First-principles data

With r2SCAN, we obtain for tetragonal PtCd₃ in P4/mmm a density of states within about 0.2 eV of the Fermi energy of 0.312 states/eV per atom, a Voigt–Reuss–Hill shear modulus of 14.79 GPa, a modulus of elasticity (Hill average) of 41.91 GPa, a C11 of 102.0 GPa, a C12 of 70.46 GPa and a C13 of 79.11 GPa.

Calculations on orthorhombic Sc₄Sb₂AsTe in Cmmm (constrained to the Sc₄Bi₂AsTe lattice) with optB88-vdW yield a density of states within about 0.2 eV of the Fermi energy of 0.372 states/eV per atom.

Calculations on NiSi2 in Fm-3m (+1.2% biaxial strain in the (111) plane) with PBEsol yield a density of states within about 0.2 eV of the Fermi energy of 0.303 states/eV per atom, an average vF of 6.528 10⁵ m/s, a direction-averaged Drude plasma frequency of 5.599 eV, a ħω_p,ab of 5.696 eV, a free-carrier plasma energy in the c direction of 5.402 eV and a directionally averaged resistivity–mean free path product of 12.63 10⁻¹⁶ Ω m². Experiment gives unstrained NiSi2 (Fm-3m) a plasma energy of 4.6 eV (Drude fit to optical constants). Experiment gives unstrained NiSi2 (Fm-3m) a plasma energy of 4.6 eV.

With PBEsol, we obtain for tetragonal LaAu₄ in I4/mmm a density of states within about 0.2 eV of the Fermi energy of 0.364 states/eV per atom, a Voigt–Reuss–Hill shear modulus of 20.33 GPa, a modulus of elasticity (Hill average) of 57.62 GPa, a C11 of 159.3 GPa, a C12 of 112.7 GPa and a C13 of 86.59 GPa.

Calculations on rhombohedral SiSTe in R3̄m (+1.5% biaxial strain parallel to (0001), zero out-of-plane strain) with rVV10 yield a density of states within about 0.2 eV of the Fermi energy of 0.404 states/eV per atom, a ΔE vs. the undeformed cell of 5.137 meV per atom and a mean in-plane stress (negative in compression) of 2.194 GPa.

With r2SCAN+rVV10, we obtain for CoBiS in Pmn21 a density of states within about 0.2 eV of the Fermi energy of 0.290 states/eV per atom.

With LDA (VWN), we obtain for cubic ScAgPdIn in F4̄3m a density of states within about 0.2 eV of the Fermi energy of 0.564 states/eV per atom and an average vF of 5.212 10⁵ m/s.

With AM05, we obtain for ZrCr2Mn in F-43m a density of states within about 0.2 eV of the Fermi energy of 0.716 states/eV per atom and an average vF of 3.885 10⁵ m/s.